Relaxed structures from a DFT study of Ca on Si's site in SiC (F-43m)

They can include metastable forms and reference structures, such as a clean host or a free molecule. Learned potentials proposed many of the starting structures, and made any amorphous part.

A periodic cell (C72CaSi71, charge -1, atomic moments summing to 0.6 μB), relaxed in r2SCAN:
144
Lattice="-8.7134 -6.535 6.535 -8.7134 -6.535 -6.535 8.7134 -6.535 6.535" pbc="T T T"
Si -6.522 -6.503 -4.341
C -7.628 -7.62 -3.27
C -5.412 -5.443 -3.23
Si -8.717 -10.907 -2.162
Si -10.895 -8.723 -2.175
Si -6.548 -8.704 -2.184
Si -8.713 -6.536 -2.186
Si -4.348 -6.526 -2.164
C -11.986 -9.804 -1.086
C -7.621 -9.807 -1.086
C -3.312 -9.755 -1.105
C -9.798 -7.63 -1.09
C -5.461 -7.612 -1.088
C -3.257 -5.448 -1.078
Si -10.9 -10.894 0.001
Si -6.533 -10.892 -0.001
Si -2.245 -10.823 0.009
Si -8.715 -8.719 -0.001
Si -4.379 -8.687 0.001
Si -0.002 -8.714 -0.001
Si -6.552 -6.534 0
Si -2.166 -6.531 0.001
Si -4.37 -4.373 0.004
Si 0.001 -4.349 0.002
Si -2.193 -2.207 0.041
C -11.988 -11.978 1.09
C -7.62 -11.992 1.079
C -3.263 -11.983 1.089
C -9.806 -9.808 1.086
C -5.441 -9.805 1.085
C -1.087 -9.804 1.089
C -7.631 -7.629 1.092
C -3.255 -7.622 1.078
C 1.082 -7.626 1.094
C -5.46 -5.458 1.087
C -1.085 -5.445 1.095
C -3.307 -3.308 1.093
C 1.085 -3.265 1.087
C 1.256 -11.812 1.257
C -1.256 -1.256 1.256
Si -10.901 -13.065 2.174
Si -6.527 -13.07 2.175
Si -2.194 -13.11 2.207
Si -13.07 -10.885 2.187
Si -8.713 -10.91 2.161
Si -4.353 -10.894 2.181
Si 0.038 -10.875 2.206
Si -10.888 -8.715 2.179
Si -6.533 -8.722 2.176
Si -2.175 -8.712 2.18
Si 2.181 -8.71 2.186
Si -4.344 -6.538 2.163
Si -0.002 -6.534 2.184
Si -2.182 -4.359 2.189
Si 2.166 -4.35 2.171
Si -0.032 -2.193 2.193
C -7.628 -9.843 3.226
C -5.409 -7.627 3.226
C -11.989 -14.152 3.263
C -7.62 -14.157 3.262
C -3.306 -14.162 3.308
C -9.807 -11.984 3.262
C -5.442 -11.985 3.266
C -1.088 -11.982 3.267
C -11.974 -9.799 3.272
C -3.26 -9.806 3.264
C 1.085 -9.76 3.308
C -9.8 -7.623 3.271
C -1.094 -7.62 3.274
C 3.271 -7.62 3.27
C -3.273 -5.448 3.269
C 1.091 -5.449 3.273
C -1.085 -3.305 3.306
C 3.254 -3.26 3.261
Si -8.705 -17.359 4.29
Si -10.9 -15.227 4.345
Si -8.712 -13.066 4.35
Si -6.531 -10.894 4.35
Si -8.675 -8.743 4.342
Si -6.508 -6.576 4.341
Si 4.336 -4.343 4.344
Si -6.534 -15.248 4.361
Si -4.369 -13.074 4.374
Si -10.885 -10.888 4.364
Si -2.172 -10.898 4.353
Si 2.182 -10.884 4.359
Si -4.357 -8.722 4.35
Si 0 -8.695 4.375
Si 4.36 -8.715 4.359
Si -2.188 -6.535 4.36
Si 2.181 -6.533 4.358
Si -4.364 -4.362 4.363
C -10.084 -18.234 5.166
C -7.456 -7.795 5.278
C -7.626 -16.339 5.449
C -9.799 -14.157 5.439
C -7.629 -11.98 5.44
C -3.256 -11.992 5.449
C 1.084 -11.974 5.445
C -9.801 -9.802 5.448
C -5.412 -9.841 5.444
C -1.094 -9.796 5.449
C 3.271 -9.8 5.45
C -3.275 -7.625 5.444
C 5.45 -7.624 5.449
C -5.45 -5.447 5.448
C 3.271 -5.443 5.444
C -5.459 -14.157 5.459
C 1.092 -7.613 5.457
C -1.094 -5.456 5.457
Si -4.343 -15.233 6.539
Si -6.551 -13.07 6.534
Si -2.166 -13.071 6.532
Si -4.348 -10.907 6.527
Si 0 -10.884 6.532
Si -6.522 -8.73 6.505
Si -2.188 -8.709 6.53
Si 2.186 -8.709 6.535
Si -4.369 -6.536 6.536
Si -0.001 -6.533 6.534
Si 4.362 -6.533 6.534
Si -6.508 -17.41 6.575
C -5.409 -16.295 7.628
C -3.254 -14.147 7.624
C -5.461 -11.982 7.614
C -1.085 -11.974 7.623
C -3.276 -9.798 7.618
C 1.093 -9.797 7.621
C -5.453 -7.622 7.622
C -1.096 -7.613 7.613
C 3.275 -7.624 7.625
Si -4.379 -13.071 8.688
Si -0.002 -13.069 8.715
Si -2.187 -10.879 8.693
Si 2.178 -10.895 8.714
Si -4.37 -8.705 8.705
Si 0.004 -8.686 8.687
Si 4.356 -8.722 8.723
C -3.312 -11.964 9.756
C 1.088 -11.984 9.806
C -1.1 -9.755 9.756
C 3.26 -9.807 9.807
Si -2.245 -13.079 10.825
Ca -0.084 -12.984 12.982

A periodic cell (C72CaSi71, charge +1, atomic moments summing to 1.8 μB), relaxed in r2SCAN:
144
Lattice="-8.7134 -6.535 6.535 -8.7134 -6.535 -6.535 8.7134 -6.535 6.535" pbc="T T T"
Ca -8.712 -6.534 -6.53
Si -6.485 -6.537 -4.306
C -7.624 -7.622 -3.268
C -5.416 -5.431 -3.231
Si -4.365 -10.883 -2.184
Si -10.898 -8.72 -2.17
Si -6.534 -8.715 -2.174
Si -4.343 -6.535 -2.162
C -5.438 -11.979 -1.089
C -11.987 -9.801 -1.085
C -7.622 -9.804 -1.088
C -3.297 -9.765 -1.1
C -9.802 -7.625 -1.095
C -5.456 -7.614 -1.087
C -3.259 -5.446 -1.081
Si -4.357 -13.069 0.002
Si -10.896 -10.892 -0.002
Si -6.532 -10.893 -0.003
Si -2.226 -10.842 0.002
Si -8.715 -8.716 -0.004
Si -4.371 -8.695 0
Si -6.548 -6.533 -0.001
Si -2.169 -6.536 -0.001
Si -4.371 -4.374 0.001
Si -0.003 -4.357 0.001
Si -2.228 -2.227 -0.003
C -5.442 -14.158 1.09
C -9.808 -14.147 1.08
C -11.991 -11.975 1.087
C -7.622 -11.986 1.08
C -3.265 -11.979 1.09
C -9.808 -9.801 1.084
C -5.442 -9.803 1.082
C -1.089 -9.801 1.088
C -7.631 -7.626 1.088
C -3.26 -7.622 1.081
C 1.085 -7.622 1.089
C -5.456 -5.454 1.088
C -1.087 -5.445 1.092
C -3.299 -3.301 1.102
C 1.089 -3.268 1.089
C 1.305 -11.763 1.306
C -1.304 -1.304 1.305
Si -10.899 -13.065 2.172
Si -6.534 -13.068 2.173
Si -2.227 -13.065 2.228
Si -13.065 -10.882 2.184
Si -8.719 -10.906 2.156
Si -4.36 -10.887 2.179
Si -0.005 -10.839 2.228
Si -10.895 -8.712 2.172
Si -6.534 -8.719 2.163
Si -2.179 -8.707 2.18
Si 2.179 -8.697 2.187
Si -8.715 -6.535 2.177
Si -4.344 -6.533 2.163
Si 0 -6.534 2.183
Si -2.183 -4.37 2.187
Si 2.18 -4.361 2.181
Si 0.005 -2.228 2.228
C -7.622 -9.832 3.23
C -5.417 -7.636 3.232
C -11.985 -14.152 3.264
C -7.623 -14.153 3.262
C -3.302 -14.168 3.299
C -9.808 -11.979 3.26
C -5.444 -11.982 3.263
C -1.09 -11.979 3.267
C -11.978 -9.797 3.269
C -3.262 -9.804 3.262
C 1.096 -9.766 3.302
C -9.805 -7.624 3.268
C -1.091 -7.621 3.27
C 3.272 -7.618 3.27
C -3.273 -5.45 3.271
C 1.092 -5.448 3.271
C -1.096 -3.302 3.302
C 3.263 -3.262 3.263
Si -10.894 -15.236 4.346
Si -8.717 -13.067 4.348
Si -6.535 -10.899 4.345
Si -8.72 -8.761 4.309
Si -4.347 -8.718 4.349
Si -6.488 -6.532 4.307
Si -6.537 -15.241 4.352
Si -4.373 -13.065 4.371
Si 0 -13.067 4.358
Si -10.895 -10.894 4.353
Si -2.179 -10.886 4.361
Si 2.181 -10.881 4.372
Si -0.003 -8.693 4.376
Si 4.353 -8.714 4.355
Si -2.18 -6.536 4.359
Si 2.183 -6.531 4.359
Si -4.356 -4.353 4.354
Si 0.004 -4.375 4.375
C -7.412 -7.837 5.232
C -7.623 -16.336 5.445
C -9.798 -14.16 5.441
C -7.632 -11.975 5.438
C -3.26 -11.987 5.445
C 1.082 -11.974 5.446
C -9.805 -9.802 5.445
C -5.415 -9.836 5.432
C -1.092 -9.797 5.448
C -3.273 -7.624 5.443
C 5.447 -7.623 5.446
C -5.449 -5.444 5.445
C -5.458 -14.154 5.452
C 3.273 -9.799 5.453
C 1.093 -7.613 5.452
C -1.094 -5.451 5.452
Si -6.487 -17.375 6.531
Si -8.713 -15.245 6.534
Si -4.347 -15.228 6.531
Si -6.55 -13.064 6.532
Si -2.169 -13.068 6.533
Si -4.343 -10.906 6.535
Si -0.002 -10.883 6.538
Si -6.487 -8.763 6.537
Si -2.181 -8.708 6.534
Si 2.181 -8.708 6.535
Si -4.357 -6.535 6.532
Si -0.001 -6.533 6.533
C -5.418 -16.298 7.635
C -3.261 -14.149 7.62
C -5.455 -11.98 7.613
C -1.087 -11.977 7.626
C -3.272 -9.798 7.618
C 1.092 -9.796 7.622
C -5.449 -7.623 7.623
Si -4.373 -13.069 8.696
Si -2.183 -10.882 8.702
Si 2.177 -10.888 8.708
Si -4.353 -8.714 8.715
Si 0.002 -8.691 8.692
Si 4.344 -8.72 8.718
C -3.3 -11.969 9.768
C 1.089 -11.981 9.802
C -1.094 -9.766 9.765
C 3.26 -9.805 9.806
Si -2.227 -13.071 10.844
Si 0.003 -10.842 10.842
C -1.3 -11.768 11.768

A periodic cell (C36CaSi35, atomic moments summing to 1.2 μB), relaxed in r2SCAN with forces of up to 0.22 eV/Å left:
72
Lattice="0 -4.3567 8.7134 8.7134 0 4.3567 -4.3567 8.7134 0" pbc="T T T"
C -1.08 3.254 1.087
C 1.356 1.332 1.346
Si 2.242 -0.029 2.236
Si -0.004 2.229 2.244
Si -2.185 4.354 2.182
Si 2.187 4.375 2.197
Si 0.003 6.521 2.179
C 1.092 -1.099 3.268
C -1.09 1.086 3.251
C 3.308 1.096 3.305
C 1.112 3.294 3.301
C -1.087 5.434 3.265
C 3.266 5.452 3.281
C 1.093 7.614 3.274
Si 0.006 0.013 4.333
Si 4.376 -0.012 4.374
Si 2.194 2.182 4.378
Si 6.47 2.237 4.365
Si -0.003 4.35 4.366
Si 4.344 4.381 4.369
Si -2.174 6.521 4.354
Si 2.169 6.513 4.393
C 3.272 -1.103 5.444
C 1.096 1.08 5.441
C -1.071 3.248 5.413
C -3.268 5.43 5.442
C 1.062 5.413 5.45
C 5.457 1.082 5.455
C 3.274 3.27 5.458
C 5.449 5.44 5.454
C 3.125 7.465 5.601
Si 0.009 -2.128 6.457
Si 2.187 -0.008 6.524
Si -0.002 2.163 6.529
Si 4.357 2.177 6.543
Si -2.169 4.308 6.514
Si 2.174 4.351 6.546
Si -0.002 6.517 6.532
Si 6.518 -0.046 6.557
Si 4.333 6.509 6.552
C -3.128 3.12 7.491
C 1.097 -1.113 7.619
C 5.402 -1.098 7.64
C -1.058 1.05 7.625
C 3.261 1.084 7.62
C 1.081 3.254 7.623
C 5.449 3.257 7.628
C -1.103 5.429 7.612
C 3.269 5.407 7.659
Ca -0.028 -4.201 8.723
Si 6.522 -2.183 8.692
Si 2.25 -2.134 8.7
Si 0.014 -0.015 8.709
Si 4.354 0.001 8.709
Si -2.171 2.153 8.689
Si 2.174 2.169 8.713
Si 6.535 2.167 8.712
Si -0.022 4.342 8.695
Si 4.35 4.332 8.727
C 5.403 -3.263 9.768
C 7.61 -1.058 9.754
C 3.287 -1.049 9.82
C 1.092 1.076 9.804
C 5.439 1.068 9.77
C 3.265 3.246 9.814
C -1.087 3.252 9.801
Si 2.118 4.333 10.833
Si 4.355 -2.165 10.892
Si 6.535 0.017 10.876
Si 4.382 2.158 10.893
C 7.363 -3.015 11.714
C 5.415 -1.047 11.971

A periodic cell (C36CaSi35, charge +2, net moment 4 μB), relaxed in HSE06:
72
Lattice="0 -4.3567 8.7134 8.7134 0 4.3567 -4.3567 8.7134 0" pbc="T T T"
C -1.086 3.269 1.089
C 1.313 1.307 1.308
Si 2.243 -0.016 2.237
Si -0.012 2.238 2.232
Si -2.178 4.357 2.191
Si 2.178 4.367 2.18
Si 0.001 6.523 2.178
C 1.094 -1.089 3.266
C -1.083 1.096 3.257
C 3.303 1.103 3.301
C 1.109 3.295 3.293
C -1.087 5.444 3.269
C 3.263 5.457 3.274
C 1.088 7.625 3.27
Si 0.01 0.018 4.343
Si -2.177 2.182 4.348
Si 2.119 6.482 4.345
Si 4.371 0 4.375
Si 2.191 2.186 4.371
Si 6.479 2.243 4.375
Si -0.001 4.358 4.355
Si 4.34 4.372 4.367
Si -2.165 6.537 4.357
C 3.272 -1.09 5.445
C 1.099 1.087 5.438
C -1.065 3.248 5.419
C -3.267 5.443 5.443
C 5.453 1.095 5.454
C 3.27 3.276 5.455
C 1.063 5.42 5.463
C 5.446 5.448 5.45
C 3.048 7.404 5.672
Si 4.349 -2.178 6.532
Si 0.019 -2.119 6.471
Si 2.187 0.007 6.525
Si 0.013 2.167 6.528
Si 4.351 2.19 6.544
Si 2.172 4.344 6.546
Si -2.125 4.37 6.475
Si 6.482 0.021 6.593
Si 4.373 6.476 6.601
C -3.046 3.045 7.406
C 1.098 -1.097 7.617
C 5.414 -1.102 7.641
C -1.057 1.054 7.611
C 3.265 1.092 7.621
C 1.081 3.258 7.625
C 5.447 3.268 7.628
C -1.099 5.441 7.619
C 3.255 5.412 7.66
Si 6.523 -2.18 8.711
Si 2.237 -2.125 8.691
Si 0.019 -0.014 8.714
Si 4.349 0.008 8.705
Si -2.118 2.115 8.73
Si 2.169 2.17 8.707
Si -0.013 4.347 8.696
Si 4.358 4.338 8.727
C 5.406 -3.259 9.776
C 3.287 -1.057 9.815
C 7.615 -1.062 9.762
C 1.089 1.084 9.803
C 5.456 1.071 9.771
C -1.09 3.263 9.802
C 3.261 3.259 9.81
Si 4.337 2.122 10.838
Si 2.115 4.339 10.834
Si 4.355 -2.166 10.895
Si 6.538 0.003 10.88
C 7.399 -3.042 11.755
C 5.419 -1.049 11.972
Ca 8.707 -4.356 13.066

A periodic cell (C36CaSi35, charge +1, net moment 3 μB), relaxed in HSE06:
72
Lattice="0 -4.3567 8.7134 8.7134 0 4.3567 -4.3567 8.7134 0" pbc="T T T"
Ca 0.001 0 0.006
C -1.086 3.267 1.089
C 1.309 1.3 1.3
Si 2.236 -0.007 2.228
Si -0.001 2.231 2.222
Si -2.178 4.356 2.186
Si 2.179 4.365 2.18
Si 0.001 6.527 2.176
C 1.095 -1.087 3.267
C -1.087 1.102 3.253
C 3.307 1.096 3.304
C 1.106 3.299 3.295
C -1.088 5.446 3.267
C 3.256 5.456 3.273
C 1.088 7.623 3.268
Si 0.007 0.021 4.338
Si 4.378 0.001 4.377
Si -2.179 2.182 4.35
Si 2.191 2.185 4.365
Si 6.491 2.229 4.359
Si 0 4.358 4.353
Si 4.339 4.376 4.364
Si -2.169 6.536 4.357
Si 2.129 6.494 4.356
C 3.272 -1.089 5.444
C 1.097 1.09 5.438
C -1.062 3.251 5.409
C -3.267 5.443 5.442
C 5.455 1.097 5.458
C 3.267 3.276 5.453
C 1.062 5.423 5.461
C 5.446 5.446 5.452
C 3.061 7.413 5.664
Si 4.351 -2.177 6.534
Si 0.003 -2.133 6.482
Si 2.185 0.004 6.525
Si 0.007 2.168 6.527
Si 4.352 2.189 6.541
Si -2.139 4.354 6.481
Si 2.175 4.351 6.546
Si 6.49 0.008 6.585
Si 4.365 6.486 6.591
C -3.059 3.053 7.419
C 1.103 -1.1 7.614
C 5.408 -1.099 7.647
C -1.054 1.05 7.617
C 3.263 1.094 7.62
C 1.081 3.261 7.621
C 5.446 3.269 7.627
C -1.102 5.44 7.61
C 3.26 5.412 7.664
Si 6.524 -2.178 8.713
Si 2.232 -2.135 8.7
Si 0.021 -0.02 8.712
Si 4.347 0.008 8.708
Si -2.129 2.123 8.72
Si 2.168 2.173 8.709
Si 4.356 4.336 8.733
Si -0.019 4.35 8.693
C 5.403 -3.264 9.77
C 3.291 -1.054 9.813
C 7.62 -1.054 9.761
C 1.088 1.084 9.802
C 5.454 1.073 9.774
C -1.09 3.262 9.8
C 3.258 3.254 9.812
Si 2.127 4.355 10.847
Si 4.357 -2.167 10.895
Si 6.536 0.003 10.884
Si 4.345 2.13 10.851
C 7.418 -3.061 11.773
C 5.415 -1.048 11.979

A periodic cell (C36CaSi35, net moment 2 μB), relaxed in HSE06:
72
Lattice="0 -4.3567 8.7134 8.7134 0 4.3567 -4.3567 8.7134 0" pbc="T T T"
C -1.083 3.268 1.102
C 1.241 1.231 1.239
Si 2.194 0.031 2.204
Si 0.041 2.19 2.2
Si -2.177 4.356 2.197
Si 2.178 4.362 2.196
Si -0.002 6.532 2.193
C 1.094 -1.087 3.274
C -1.08 1.098 3.257
C 3.303 1.092 3.307
C 1.099 3.297 3.299
C -1.088 5.444 3.28
C 3.256 5.457 3.286
C 1.088 7.623 3.284
Si 0.01 0.023 4.332
Si -2.165 2.17 4.343
Si 4.371 0.009 4.378
Si 2.192 2.188 4.367
Si 6.476 2.244 4.387
Si 0.014 4.357 4.36
Si 4.34 4.382 4.375
Si -2.173 6.546 4.356
Si 2.156 6.52 4.41
C 1.102 1.086 5.445
C -1.058 3.245 5.411
C 3.273 -1.09 5.453
C 5.456 1.092 5.466
C 3.271 3.276 5.463
C -3.269 5.44 5.456
C 1.054 5.42 5.467
C 5.446 5.445 5.465
C 3.134 7.482 5.594
Si 4.353 -2.179 6.544
Si 0.011 -2.107 6.474
Si 2.187 -0.001 6.537
Si 0.014 2.165 6.53
Si 4.357 2.182 6.549
Si -2.112 4.359 6.476
Si 6.535 -0.026 6.556
Si 2.173 4.356 6.552
Si 4.331 6.528 6.565
C -3.011 3.003 7.381
C 1.102 -1.102 7.629
C 5.413 -1.091 7.642
C -1.051 1.048 7.62
C 3.264 1.092 7.632
C 1.082 3.258 7.631
C 5.447 3.266 7.638
C -1.106 5.442 7.625
C 3.267 5.413 7.666
Si 6.521 -2.178 8.703
Si 0.019 -0.024 8.724
Si 4.352 -0.007 8.71
Si -2.119 2.113 8.744
Si 2.168 2.169 8.719
Si -0.028 4.346 8.699
Si 4.352 4.342 8.731
Si 2.203 -2.163 8.757
C 5.394 -3.259 9.77
C 7.615 -1.054 9.759
C 3.286 -1.048 9.813
C 1.086 1.085 9.814
C 5.459 1.068 9.769
C -1.091 3.264 9.813
C 3.261 3.258 9.826
Si 4.339 2.105 10.847
Si 2.097 4.346 10.84
Si 4.342 -2.163 10.899
Si 6.536 0.003 10.884
C 7.357 -3.003 11.727
C 5.413 -1.044 11.981
Ca 4.357 4.368 12.902

A periodic cell (C36CaSi35, charge -1, net moment 1 μB), relaxed in HSE06:
72
Lattice="0 -4.3567 8.7134 8.7134 0 4.3567 -4.3567 8.7134 0" pbc="T T T"
C -1.076 3.261 1.092
C 1.266 1.245 1.26
Si 2.204 0.023 2.197
Si 0.052 2.197 2.205
Si -2.174 4.357 2.183
Si 2.191 4.366 2.196
Si 0 6.529 2.181
C 1.101 -1.094 3.27
C -1.074 1.095 3.252
C 3.311 1.086 3.31
C 1.104 3.302 3.301
C -1.084 5.441 3.272
C 3.264 5.458 3.281
C 1.096 7.619 3.279
Si 0.016 0.019 4.325
Si -2.161 2.168 4.349
Si 4.378 0.001 4.377
Si 2.195 2.185 4.364
Si 6.471 2.252 4.372
Si 0.007 4.35 4.365
Si 4.34 4.388 4.372
Si -2.172 6.532 4.356
Si 2.163 6.509 4.409
C 1.104 1.084 5.442
C -1.06 3.251 5.413
C 3.277 -1.096 5.45
C 5.467 1.086 5.461
C 3.274 3.272 5.461
C -3.263 5.433 5.451
C 1.054 5.412 5.463
C 5.452 5.442 5.456
C 3.116 7.455 5.617
Si 0.017 -2.113 6.461
Si 2.189 -0.006 6.534
Si 0.006 2.164 6.53
Si 4.364 2.18 6.546
Si -2.156 4.306 6.52
Si -0.007 6.52 6.547
Si 6.532 -0.041 6.566
Si 2.173 4.352 6.552
Si 4.336 6.517 6.559
C -3.104 3.097 7.473
C 1.106 -1.11 7.625
C 5.407 -1.095 7.644
C -1.05 1.047 7.626
C 3.268 1.089 7.625
C 1.084 3.253 7.631
C 5.454 3.263 7.633
C -1.105 5.434 7.621
C 3.271 5.404 7.667
Si 6.523 -2.181 8.698
Si 0.019 -0.02 8.712
Si 4.359 -0.001 8.715
Si -2.162 2.155 8.691
Si 2.178 2.168 8.719
Si -0.032 4.343 8.696
Si 4.356 4.336 8.733
Si 2.211 -2.171 8.754
C 5.396 -3.26 9.765
C 7.618 -1.051 9.751
C 3.29 -1.046 9.808
C 1.093 1.079 9.809
C 5.453 1.067 9.761
C 3.27 3.25 9.822
C -1.087 3.257 9.806
Si 2.106 4.34 10.827
Si 4.342 -2.164 10.896
Si 6.539 0.016 10.878
Si 4.398 2.146 10.887
C 7.342 -2.986 11.697
C 5.41 -1.039 11.974
Ca 8.623 -4.263 12.984

A periodic cell (C36CaSi35, charge -2), relaxed in HSE06 with forces of up to 0.13 eV/Å left:
72
Lattice="0 -4.3567 8.7134 8.7134 0 4.3567 -4.3567 8.7134 0" pbc="T T T"
C -1.079 3.264 1.085
C 1.287 1.274 1.278
Si 2.212 0.037 2.205
Si 0.052 2.211 2.197
Si -2.174 4.357 2.17
Si 2.189 4.374 2.193
Si 0 6.544 2.18
C -1.072 1.102 3.24
C 1.094 -1.086 3.263
C 3.317 1.091 3.315
C 1.103 3.316 3.303
C -1.09 5.448 3.264
C 3.257 5.468 3.282
C 1.093 7.628 3.277
Si 0.007 0.022 4.325
Si -2.164 2.168 4.34
Si 6.511 2.214 4.315
Si 4.384 0.004 4.38
Si 2.193 2.19 4.359
Si 0 4.358 4.359
Si 4.338 4.389 4.362
Si -2.185 6.533 4.356
Si 2.149 6.517 4.408
C 3.268 -1.093 5.447
C 1.102 1.09 5.439
C -1.06 3.252 5.401
C -3.273 5.437 5.445
C 5.469 1.09 5.457
C 3.269 3.276 5.459
C 1.042 5.413 5.463
C 5.444 5.449 5.451
C 3.088 7.435 5.639
Si -0.039 -2.151 6.498
Si 2.178 -0.009 6.535
Si 0 2.166 6.526
Si 4.366 2.178 6.534
Si -2.165 4.307 6.505
Si 2.169 4.356 6.549
Si -0.018 6.523 6.547
Si 6.522 -0.039 6.564
Si 4.322 6.509 6.567
C -3.083 3.074 7.445
C 1.101 -1.11 7.622
C 5.398 -1.097 7.645
C -1.043 1.041 7.622
C 3.261 1.095 7.62
C 1.08 3.256 7.625
C 5.452 3.264 7.623
C -1.118 5.431 7.615
C 3.267 5.397 7.673
Si 6.52 -2.179 8.709
Si 0.023 -0.025 8.71
Si 4.354 0.002 8.71
Si -2.154 2.147 8.678
Si 2.178 2.18 8.723
Si 4.354 4.331 8.738
Si -0.032 4.353 8.694
Si 2.21 -2.159 8.751
C 7.627 -1.046 9.745
C 5.453 1.062 9.75
C 5.39 -3.271 9.759
C 3.293 -1.038 9.809
C 1.09 1.089 9.807
C -1.095 3.263 9.799
C 3.267 3.253 9.825
Si 4.355 -2.161 10.893
Si 6.537 0.005 10.875
Si 4.397 2.146 10.876
Si 2.145 4.396 10.866
C 7.428 -3.07 11.781
C 5.405 -1.033 11.984
Ca 8.706 -4.348 13.065

A periodic cell (C36CaSi35, charge +2, net moment 4 μB), relaxed in DD-RSH-CAM:
72
Lattice="0 -4.3567 8.7134 8.7134 0 4.3567 -4.3567 8.7134 0" pbc="T T T"
C -1.086 3.269 1.089
C 1.313 1.308 1.308
Si 2.244 -0.015 2.237
Si -0.012 2.239 2.232
Si -2.178 4.357 2.191
Si 2.177 4.367 2.18
Si 0.001 6.523 2.178
C 1.094 -1.088 3.266
C -1.083 1.095 3.256
C 3.303 1.103 3.301
C 1.11 3.295 3.293
C -1.087 5.444 3.269
C 3.263 5.457 3.275
C 1.088 7.625 3.271
Si 0.01 0.019 4.343
Si -2.177 2.182 4.348
Si 2.119 6.482 4.345
Si 4.371 0 4.375
Si 2.191 2.186 4.371
Si 6.478 2.243 4.375
Si -0.001 4.358 4.356
Si 4.34 4.372 4.366
Si -2.165 6.537 4.357
C 3.272 -1.09 5.445
C 1.098 1.087 5.438
C -1.065 3.247 5.418
C -3.268 5.443 5.443
C 5.446 5.448 5.45
C 5.453 1.095 5.454
C 3.27 3.276 5.455
C 1.062 5.42 5.463
C 3.048 7.404 5.671
Si 4.349 -2.178 6.532
Si 0.019 -2.119 6.471
Si 2.188 0.006 6.525
Si 0.013 2.167 6.528
Si 4.352 2.19 6.544
Si 2.172 4.344 6.546
Si -2.125 4.37 6.475
Si 6.482 0.021 6.593
Si 4.373 6.476 6.601
C -3.046 3.045 7.406
C 1.098 -1.097 7.618
C 5.414 -1.102 7.641
C -1.057 1.053 7.611
C 3.265 1.092 7.621
C 1.081 3.258 7.625
C 5.447 3.268 7.628
C -1.099 5.441 7.619
C 3.255 5.412 7.66
Si 6.524 -2.18 8.711
Si 2.237 -2.125 8.692
Si 0.019 -0.014 8.714
Si 4.349 0.008 8.705
Si -2.118 2.115 8.73
Si 2.169 2.17 8.707
Si -0.013 4.348 8.696
Si 4.358 4.338 8.727
C 5.406 -3.259 9.775
C 3.287 -1.057 9.815
C 7.614 -1.061 9.762
C 1.089 1.084 9.803
C 5.456 1.071 9.771
C -1.09 3.263 9.802
C 3.262 3.259 9.81
Si 4.337 2.121 10.838
Si 2.115 4.339 10.834
Si 4.355 -2.166 10.895
Si 6.538 0.003 10.88
C 7.399 -3.042 11.755
C 5.419 -1.049 11.972
Ca 8.707 -4.356 13.066

A periodic cell (C36CaSi35, charge +1, net moment 3 μB), relaxed in DD-RSH-CAM:
72
Lattice="0 -4.3567 8.7134 8.7134 0 4.3567 -4.3567 8.7134 0" pbc="T T T"
Ca 0 0 0.006
C -1.086 3.267 1.089
C 1.31 1.3 1.301
Si 2.236 -0.007 2.229
Si -0.001 2.231 2.223
Si -2.178 4.356 2.186
Si 2.179 4.365 2.18
Si 0.001 6.527 2.177
C 1.094 -1.087 3.267
C -1.087 1.102 3.253
C 3.308 1.096 3.304
C 1.106 3.299 3.296
C -1.088 5.446 3.267
C 3.256 5.455 3.273
C 1.088 7.624 3.269
Si 0.006 0.021 4.338
Si 4.377 0.001 4.378
Si -2.179 2.182 4.35
Si 2.191 2.185 4.365
Si 6.49 2.23 4.36
Si 0 4.358 4.353
Si 4.339 4.376 4.364
Si -2.169 6.537 4.357
Si 2.128 6.493 4.356
C 3.272 -1.09 5.444
C 1.097 1.089 5.438
C -1.062 3.251 5.409
C -3.268 5.443 5.442
C 5.455 1.097 5.458
C 3.267 3.276 5.453
C 1.062 5.423 5.461
C 5.446 5.446 5.452
C 3.06 7.413 5.664
Si 4.351 -2.177 6.534
Si 0.004 -2.132 6.482
Si 2.185 0.004 6.525
Si 0.007 2.168 6.528
Si 4.352 2.189 6.541
Si -2.138 4.354 6.481
Si 2.175 4.351 6.545
Si 6.49 0.008 6.585
Si 4.365 6.486 6.592
C -3.058 3.052 7.418
C 1.103 -1.101 7.614
C 5.408 -1.099 7.647
C -1.054 1.05 7.617
C 3.263 1.094 7.621
C 1.081 3.262 7.621
C 5.446 3.269 7.627
C -1.102 5.439 7.61
C 3.261 5.411 7.664
Si 6.525 -2.178 8.713
Si 2.232 -2.135 8.7
Si 0.021 -0.02 8.712
Si 4.347 0.008 8.708
Si -2.129 2.123 8.72
Si 2.168 2.174 8.709
Si 4.356 4.336 8.733
Si -0.019 4.351 8.693
C 5.404 -3.264 9.77
C 3.291 -1.054 9.813
C 7.62 -1.054 9.761
C 1.088 1.084 9.802
C 5.454 1.072 9.773
C -1.09 3.263 9.8
C 3.258 3.254 9.813
Si 2.127 4.354 10.846
Si 4.357 -2.168 10.894
Si 6.536 0.004 10.884
Si 4.345 2.129 10.851
C 7.416 -3.059 11.77
C 5.415 -1.049 11.978
